Simulation summary

formula; space group; case; theory; volume per atom [Å3/atom]; lab value
wurtzite cadmium selenide; -; -; optB88-vdW; 29.1; volume = 28.05 Å³/atom (diffraction)
orthorhombic Fe4MnPtPd2; Pmmm, no. 47; periodic 1/1 multilayer; SevenNet-0 (machine-learned potential); 13.0; -
tetragonal ordered Zn0.5Cd0.5Te; P-4m2, no. 115; -; PET-OMat-S (machine-learned potential); 32.8; -
ZrSnS4; Cmmm; -; PET-OMat-S (machine-learned potential); 23.7; -
LaYAl2O6; R32; 1 + 1 superlattice; SevenNet-0 (machine-learned potential); 10.8; -
hexagonal FeNiSeTe; P-6m2, no. 187; periodic 4/4 multilayer; DFT (PBE); 17.4; -
rhombohedral CuTaO3; R-3c, no. 167; -; DFT (LDA); 10.7; -
NiAs-type chromium monotelluride; -; -; SevenNet-l3i5 (machine-learned potential); 23.3; volume = 21.31 Å³/atom (diffraction)
Al3PAs2; Imm2; -; DFT (PBEsol); 22.0; -
SbAsS2I2; P21/m; 2 + 2 superlattice; PBE+D3(BJ); 27.8; -
trigonal ordered CdS0.5Te0.5; P3m1, no. 156; -; Stillinger-Weber (force field); 29.1; -
hexagonal CsTaS3; P6_3mc, no. 186; -; PET-OMat-S (machine-learned potential); 30.1; -
tetragonal ScHgInC2; P-4m2, no. 115; -; DFT (PBE); 17.7; -
cubic BaTaO3; Pm-3m, no. 221; -; DFT (PBEsol); 13.5; -
orthorhombic Sc2ZrAs2Se2; Pmmm, no. 47; -; DFT (PBE); 22.8; -
hexagonal ThAg2; P6/mmm, no. 191; -; DFT (PBEsol); 22.0; volume = 22.65 Å³/atom (diffraction)
InSn; P4/nmm; 2 + 2 superlattice; DFT (PBE); 28.1; -
orthorhombic SnPbGeSi; Pmm2, no. 25; periodic 3/3 multilayer; DFT (PBEsol); 29.0; -
FePt2Ni; P4/mmm; -; EAM (force field); 12.7; -
Ga4PAsBiSb; Cm; 1 + 1 superlattice; DFT (LDA); 25.3; -
orthorhombic PtPdGe2; Pmn2_1, no. 31; -; optB88-vdW; 17.1; -
monoclinic SnPbSi2CGe3; Pm, no. 6; periodic 2/2 multilayer; DFT (PBE); 23.7; -
tetragonal ordered HgS0.5Se0.5; P-4m2, no. 115; -; Stillinger-Weber (force field); 26.6; -
NbMo3; P4/mmm; -; optB88-vdW; 16.5; -